1. tetragonal BaO2 [I4/mmm], +2% biaxial strain in the (110) plane: PBE (remark: without LO-TO splitting) top zone-centre optical mode 868 cm-1 [observed: unstrained BaO2 (I4/mmm): highest zone-centre phonon = 843 cm⁻¹ (powder, Raman)]
2. trigonal PtS₂ (platinum disulphide) [No. 164], biaxially strained by +1.6% in the (0001) plane, cell otherwise fixed: LDA (remark: without LO-TO splitting) top zone-centre optical mode 322 cm-1 [observed: PtS2 (P-3m1): highest zone-centre phonon = 343 cm⁻¹ (film, Raman)]
3. Ca4PBiO [I4mm], on the lattice of Ca4AsBiO: PBE (remark: without LO-TO splitting) top zone-centre optical mode 337 cm-1
4. orthorhombic TaNbN₂ [No. 25]: LDA (remark: without LO-TO splitting) top zone-centre optical mode 596 cm-1
5. α-Al2O3 [R-3c], at 9 GPa: PBEsol (remark: without LO-TO splitting) top zone-centre optical mode 777 cm-1 [observed: Al2O3 (corundum, R-3c) at ambient pressure: highest zone-centre phonon = 751 cm⁻¹ (ceramic, Raman backscattering)]
6. In2ClBr [Amm2]: PET-MAD-S 1.6 (machine-learned potential) (remark: without LO-TO splitting) top zone-centre optical mode 125 cm-1
7. GaAlP2 [P-4m2]: MACE-MPA-0 (machine-learned potential) (remark: without LO-TO splitting) top zone-centre optical mode 416 cm-1
8. chalcopyrite MgSiP2 [I-42d]: PBEsol (remark: without LO-TO splitting) top zone-centre optical mode 480 cm-1
9. tetragonal Pb₂SnZrO₆ [No. 123]: PBEsol (remark: without LO-TO splitting) top zone-centre optical mode 749 cm-1
10. Ca3CdO4 [Cmmm], -1.5% uniaxial strain along [100], other dimensions held: PBEsol (remark: without LO-TO splitting) top zone-centre optical mode 476 cm-1
11. trigonal CdZnTe₂ [No. 156]: optB88-vdW (remark: without LO-TO splitting) top zone-centre optical mode 170 cm-1
12. hexagonal WMoS₂Te₂ [No. 187]: PET-OMAD-S+D3(BJ) (machine-learned potential) (remark: without LO-TO splitting) top zone-centre optical mode 426 cm-1
13. cubic double perovskite ScPb₂SbO₆: PBE (remark: without LO-TO splitting) top zone-centre optical mode 755 cm-1
14. tetragonal In₃P₂As [No. 119]: LDA (remark: without LO-TO splitting) top zone-centre optical mode 322 cm-1
15. Ge5Si [P3m1], at 1.5 GPa: Tersoff (force field) (remark: without LO-TO splitting) top zone-centre optical mode 435 cm-1
16. TiCoSi [P-62m], +1% biaxial strain in the (0001) plane, other dimensions held: PBE (remark: without LO-TO splitting) top zone-centre optical mode 423 cm-1
17. trigonal Ge₃Si [No. 156], biaxial ε_∥ = +1.5%, (0001) plane: PBEsol (remark: without LO-TO splitting) top zone-centre optical mode 386 cm-1
18. NbAs [I41md], +2.4% uniaxial strain along [001]: SevenNet-l3i5 (machine-learned potential) (remark: without LO-TO splitting) top zone-centre optical mode 241 cm-1 [observed: unstrained NbAs (body-centred tetragonal, non-centrosymmetric (C4v), I41md): highest zone-centre phonon = 275 cm⁻¹ (single crystal, 300 K, Raman spectroscopy)]
19. w-boron nitride, biaxial ε_∥ = +0.75%, (0001) plane: non-SCC DFTB (tight binding) (remark: without LO-TO splitting) top zone-centre optical mode 951 cm-1 [observed: unstrained BN (hexagonal, AA' stacking, P63/mmc): highest zone-centre phonon = 1367 cm⁻¹ (infrared spectroscopy)]
20. trigonal GaBP₂ [No. 156], +2% [0001] uniaxial strain: PBE (remark: without LO-TO splitting) top zone-centre optical mode 670 cm-1
21. 2H-molybdenum(IV) telluride: rev-vdW-DF2 (remark: without LO-TO splitting) top zone-centre optical mode 285 cm-1 [observed: highest zone-centre phonon = 290 cm⁻¹ (micro-Raman)]
22. SnGeS2 [Pmn21]: rVV10 (remark: without LO-TO splitting) top zone-centre optical mode 295 cm-1
23. TiPd austenite: MACE-MPA-0 (machine-learned potential) (remark: without LO-TO splitting) top zone-centre optical mode 132 cm-1
24. tetragonal SnGeSi₁₄ [No. 115]: PET-OMat-S (machine-learned potential) (remark: without LO-TO splitting) top zone-centre optical mode 485 cm-1
25. orthorhombic TiWO₅ [No. 38]: PET-OMat-S (machine-learned potential) (remark: without LO-TO splitting) top zone-centre optical mode 807 cm-1
26. SrTi2SnO6 [Fm-3m]: PBEsol (remark: without LO-TO splitting) top zone-centre optical mode 823 cm-1
27. hexagonal Al₃V₃N₈ [No. 174]: LDA (remark: without LO-TO splitting) top zone-centre optical mode 954 cm-1
28. L12 Cu3Ag [Pm-3m], -1% biaxial strain in the (001) plane: EAM (force field) (remark: without LO-TO splitting) top zone-centre optical mode 238 cm-1
29. trigonal MgCdSSe [No. 156], +1.2% [112̄0] uniaxial strain: PBEsol (remark: without LO-TO splitting) top zone-centre optical mode 330 cm-1
30. orthorhombic GaAlAsSb [No. 25]: PBE (remark: without LO-TO splitting) top zone-centre optical mode 334 cm-1
31. orthorhombic Sn₂GeSi [No. 25], biaxial ε_∥ = -2%, (001) plane: PBE (remark: without LO-TO splitting) top zone-centre optical mode 339 cm-1
32. orthorhombic Ti₂SnSiO₈ [No. 47]: PBEsol (remark: without LO-TO splitting) top zone-centre optical mode 857 cm-1